{"formula": "WCoSi", "sg": "Amm2", "xc": "DFT-PBE", "cell volume per atom [Å³ per atom]": 12.4}
{"formula": "Zn2SeTe", "sg": "P3m1", "case": "-1.5% biaxial strain in the (11-20) plane", "xc": "DFT-r2SCAN", "cell volume per atom [Å³ per atom]": 24.9}
{"formula": "Ta3NbC4", "sg": "Pmm2", "xc": "PET-MAD-S 1.6 (machine-learned potential)", "cell volume per atom [Å³ per atom]": 11.6}
{"formula": "Cs₂CrCl₄", "sg": "I4/mmm", "xc": "DFT (LDA)", "cell volume per atom [Å³ per atom]": 28.0}
{"formula": "cubic perovskite BaTiO₃", "lab value": "volume = 12.86 Å³/atom (diffraction)", "xc": "MS2", "cell volume per atom [Å³ per atom]": 12.8}
{"formula": "Zr3VC4", "sg": "Pm-3m", "case": "+1% biaxial strain in the (110) plane", "xc": "DFT-r2SCAN", "cell volume per atom [Å³ per atom]": 12.3}
{"formula": "ordered Ge₀.₂₅Si₀.₇₅", "sg": "P-6m2", "case": "+0.75% biaxial strain parallel to (11-20)", "xc": "PET-OMAD-S (machine-learned potential)", "cell volume per atom [Å³ per atom]": 20.8}
{"formula": "EuAg5", "sg": "P6/mmm", "case": "+1% biaxial strain in the (0001) plane", "lab value": "unstrained EuAg5 (P6/mmm): volume = 21.17 Å³/atom (diffraction)", "xc": "PET-OMat-S (machine-learned potential)", "cell volume per atom [Å³ per atom]": 22.1}
{"formula": "ZrSiSe₄", "sg": "P-4m2", "case": "external pressure of 4 GPa", "xc": "PET-OMat-S (machine-learned potential)", "cell volume per atom [Å³ per atom]": 22.1}
{"formula": "zinc-blende CuCl", "sg": "F-43m", "case": "-1.5% biaxial strain in the (110) plane", "lab value": "unstrained CuCl (F-43m): volume = 19.90 Å³/atom (diffraction)", "xc": "GFN1-xTB (tight binding)", "cell volume per atom [Å³ per atom]": 20.6}
{"formula": "CoAuIn₅Sn", "sg": "P4mm", "case": "external pressure of 1.5 GPa", "xc": "SevenNet-0 (machine-learned potential)", "cell volume per atom [Å³ per atom]": 22.2}
{"formula": "TiGeO₄", "sg": "P-42₁m", "xc": "rigid-ion Morse (force field)", "cell volume per atom [Å³ per atom]": 9.9}
{"formula": "ordered Al₀.₇₅In₀.₂₅N", "sg": "Pm-3m", "case": "-2% strain applied along the [110] axis", "xc": "DFT (LDA)", "cell volume per atom [Å³ per atom]": 9.3}
{"formula": "α-PtO₂", "sg": "P-3m1", "xc": "r2SCAN+rVV10", "cell volume per atom [Å³ per atom]": 11.4}
{"formula": "ordered W₀.₅Mo₀.₅", "sg": "Cmmm", "xc": "DFT-PBE", "cell volume per atom [Å³ per atom]": 16.0}
{"formula": "Bi₃V₃N₈", "sg": "Pm", "xc": "PET-OMAD-S (machine-learned potential)", "cell volume per atom [Å³ per atom]": 16.2}
{"formula": "CaCu₅", "sg": "P6/mmm", "case": "+1.5% biaxial strain parallel to (0001)", "xc": "PET-OMAD-S (machine-learned potential)", "cell volume per atom [Å³ per atom]": 14.8}
{"formula": "AlGe₂TaO₆", "sg": "P4/mmm", "case": "external pressure of 10 GPa", "xc": "CHGNet 0.3.0 (machine-learned potential)", "cell volume per atom [Å³ per atom]": 11.2}
{"formula": "TlCl", "sg": "Fm-3m", "lab value": "TlCl (Pm-3m): volume = 29.68 Å³/atom (diffraction)", "xc": "DFT-PBEsol", "cell volume per atom [Å³ per atom]": 31.6}
{"formula": "ThPt₃", "sg": "Pm-3m", "xc": "DFT-r2SCAN", "cell volume per atom [Å³ per atom]": 18.7}
{"formula": "Ti₃PtSi₄", "sg": "Pm", "case": "-1.5% strain applied along the [001] axis", "xc": "MACE-MPA-0 (machine-learned potential)", "cell volume per atom [Å³ per atom]": 14.5}
{"formula": "Ta₂TiC₃", "sg": "P-3m1", "case": "-2.25% biaxial strain parallel to (11-20)", "xc": "DFT-r2SCAN", "cell volume per atom [Å³ per atom]": 10.5}
{"formula": "TiMo₂SiC₄", "sg": "P3m1", "case": "ordered P3m1 structure with 10% unlike-atom pairs", "xc": "DFT-PBEsol", "cell volume per atom [Å³ per atom]": 12.1}
{"formula": "ordered Zr₀.₂₅Ti₀.₇₅Si", "sg": "Pm", "xc": "DFT-r2SCAN", "cell volume per atom [Å³ per atom]": 15.5}